Computed values

According to GGA-PBE, an In2NSb(11-20) slab in No. 160 (5.8-Å-thick slab) (remark: doubtful: it includes the strain energy of another functional's geometry) has a surface energy σ of 0.2 J m-2.
According to revPBE, In6As2SbP3 in No. 8 has a N(E) within ~0.4 eV of E_F of 0.421 states/eV per atom.
According to PW91, a slab model of the (111) surface of iron (~8 Å thick, outermost Fe replaced by Mn) has a WF of 3.7 eV.
At the GGA-PBE level, a neutral Sb monovacancy (V_Sb) in LaSb2As3 in No. 187 (supercell of 24 atoms) shows a N(E) within ~0.4 eV of E_F of 0.423 states/eV per atom.
According to GGA-PBE, a ZrGeSi(010) slab in No. 43 (11.4-Å-thick slab) has a WF of 3.5 eV.
At the GGA-PBEsol level, Ca2ZnCoSi4O12 in C2 shows a mean separation ⟨d⟩ between cobalt and its 6 closest neighbors of 2.083 Å and a mean separation ⟨d⟩ between zinc and its 6 closest neighbors of 2.094 Å.
At the GGA-PBE level, a Nb atom occupying a Hf lattice site (Nb_Hf) (site 2 of 2) in Hf4TiN5 in No. 139 (on 1 of 20 sublattice sites) shows a N(E) within ~0.4 eV of E_F of 0.336 states/eV per atom.
At the r²SCAN level, an eta-MgZn2(10-10) slab (13.4-Å-thick slab) shows a mean nearest-neighbour distance of 2.685 Å, a film thickness (nucleus to nucleus) of 12.27 Å and a smallest interatomic separation of 2.463 Å.
According to GGA-PBE, Zr3Te2S in R32 has a ρ_calc of 6.983 g/cm^3, a mean nearest-neighbour distance of 2.816 Å, a length of lattice vector a of 6.402 Å, a cell length c of 11.27 Å, a mean separation ⟨d⟩ between tellurium and its 6 closest neighbors of 2.873 Å and a mean separation ⟨d⟩ between sulfur and its 6 closest neighbors of 2.795 Å.
At the GGA-PBEsol level, FeCo2Ni in I-4m2 shows an atomic volume of 11 Å³ per atom.
At the r²SCAN level, a S atom occupying a C lattice site (S_C) (site 1 of 3) in Ti4NbAl2C3 in No. 160 (on 1 of 12 sublattice sites) shows a N(E) within ~0.4 eV of E_F of 0.364 states/eV per atom.
According to PBE0@PBE, the (010) surface of InGaAlAs3 in Imm2 (8.2 Å film) has a calculated bandgap energy of 2.4 eV.
At the GGA-PBEsol level, rutile stannic oxide shows an atomic volume of 12 Å³ per atom. Experiment gives it a volume of 11.91 Å³/atom (diffraction).
According to SCAN, a Sr atom occupying a Ca lattice site (Sr_Ca) in infinite-layer CaCuO2 (on 1 of 8 sublattice sites) has a N(E) within ~0.4 eV of E_F of 0.176 states/eV per atom.
At the GGA-PBEsol level, the (10-11) surface of AuInSn in R-3m (8.0 Å film) shows a N(E) within ~0.2 eV of E_F of 0.342 states/eV per atom.
According to GGA-PBE, Ba3SrZr4O12 in No. 6 has a mean separation ⟨d⟩ between strontium and its 8 closest neighbors of 2.843 Å and a mean separation ⟨d⟩ between barium and its 8 closest neighbors of 2.894 Å.
According to HSE06@PBE, a MgZnO2(010) slab in No. 8 (4.9-Å-thick slab) has a calculated E_g (direct) of 3.896 eV. In experiments on MgZnO2 (alloy, P63mc), the band gap is 4.5 eV (film).
At the DFT-LDA level, a ScCoTeSe(11-20) slab in No. 156 (5.5-Å-thick slab) shows a surface energy σ of 1.1 J m-2.
At the SevenNet-0 (machine-learned potential) level, ThCr2Si2-type LaPd2As2 shows a formation energy from the elements of -0.9 eV atom⁻¹.
At the DFT-LDA level, a delta-tungsten mononitride(11-20) slab (10.0-Å-thick slab) shows a N(E) within ~0.2 eV of E_F of 0.486 states/eV per atom.
According to revPBE+D3(BJ), arsenic(III) selenide in No. 12 has an electron band mass of 0.21 m0. Experiment gives As2Se3 (phase not stated) an electron mass of 0.36 m_e.
According to GGA-PBE, L10 CuNi in No. 123 (remark: doubtful) has a net spin moment of 0.1 μ_B/atom.
At the PBE+D3(BJ) level, an atomically thin sheet of titanium tribromide in No. 2 (thickness of 2 layers) shows a net spin moment of 0.2 μ_B/atom.
At the GGA-PBEsol level, a Co2NiSi6(100) slab in No. 139 (5.6-Å-thick slab) shows a WF of 4.9 eV.